Computed values

KLaTi2O6 in #38 by PBEsol -> enthalpy of formation -3.15 eV atom⁻¹
NbW in #221 by PBE -> near-Fermi-level density of states (DOS, window half-width ≈ 0.4 eV) 0.682 states/eV per atom, energy relative to the Cmmm ordering 7.743 meV/atom
GeSi2 in #156 by PBEsol -> theoretical electronic band gap 0.44 eV
Co2FeAl in #65 by PBEsol -> total magnetic moment per atom 1.22 μB per atom; vs lab value: Co2FeAl (Heusler, Fm-3m): saturation moment per atom 1.24 μB
Sc3BN4 in Cmc21 by PBE -> cell volume per atom 11.6 A^3/atom
Ga2Al3P2As3 in #44, -2% biaxial strain in the (100) plane by GFN1-xTB (tight binding) -> cell volume per atom 21.6 A^3/atom
Ruddlesden-Popper Sr2ZrO4 in #139, +1.6% biaxial strain in the (001) plane by RPBE -> hole eff. mass (directional harmonic avg.) 1.586 m₀, strain energy per atom 4.856 meV/atom, direction-averaged in-plane stress σip (positive for tension) 3.139 GPa
erbium orthovanadate in #119 by PBEsol -> near-Fermi-level density of states (DOS, window half-width ≈ 0.2 eV) 1.009 states/eV per atom, spin polarisation of the electronic states near the Fermi level -96.63 %, largest single-site spin moment (m_max) 2.883 Bohr magnetons
zinc silicon nitride in #166, -3% biaxial strain in the (0001) plane, other dimensions held by PBE (remark: without LO-TO splitting) -> highest optical phonon frequency at Γ 759 cm⁻¹
nickel dioxide, 2D sheet, +3% biaxial strain in its plane by PET-MAD-S 1.6 (machine-learned potential) -> frequency of the lowest Γ-point optical mode (negative values denote imaginary frequencies) 509.2 cm⁻¹
M'-yttrium tantalate, +1.6% biaxial strain in the (001) plane by PBE -> maximum distance from O to its first-shell neighbors 2.009 Å, strain perpendicular to the (001) plane -0.963 %
tantalum carbide in #194 by PBE -> cell volume per atom 13.2 A^3/atom; vs lab value: TaC (Fm-3m): volume 11.04 Å³/atom (diffraction)
Hg3Zn5Te8 in #156 by Stillinger-Weber (force field) -> frequency of the lowest Γ-point optical mode (negative values denote imaginary frequencies) 16.34 cm⁻¹
InAl2AsSb2 in #8 by r²SCAN+SOC -> electron effective mass 0.09 m₀
Ag5InSnSb in Pmm2, -1.5% biaxial strain in the (001) plane by PW91 -> cell volume per atom 21.0 A^3/atom
wurtzite zinc oxide by HSE06@PBE -> theoretical electronic band gap 2.56 eV; vs lab value: band gap 3.4 eV (298 K)
CaPbZrTiO6 in #6, +1% biaxial strain in the (010) plane by PBE -> theoretical electronic band gap 2.90 eV
MgZnGe2O6 in #146 by PBEsol -> electron effective mass 0.28 m₀
orthorhombic NaTaO3 in Pnma, at 4 GPa by PET-OMAD-S+D3(BJ) (machine-learned potential) -> cell volume per atom 11.2 A^3/atom; vs lab value: NaTaO3 (Pnma) at ambient pressure: volume 11.74 Å³/atom (diffraction)
BiRuO3 in #161, -2.4% biaxial strain in the (0001) plane by PBE -> cell volume per atom 12.5 A^3/atom
Ti3TaNb4Ru8 in P4mm by PBE -> cell volume per atom 15.4 A^3/atom
ScAlN2 in R-3m by PBE (remark: without LO-TO splitting) -> highest optical phonon frequency at Γ 668 cm⁻¹
Cu3In2AlO6 in #12, +2% uniaxial strain along [100], other dimensions held by optB88-vdW (remark: doubtful) -> hole eff. mass (directional harmonic avg.) 3.810 m₀
Na5LiS6 in #38, at 1 GPa by HSE06@PBE -> theoretical smallest valence-to-conduction band gap at the same k-point 2.714 eV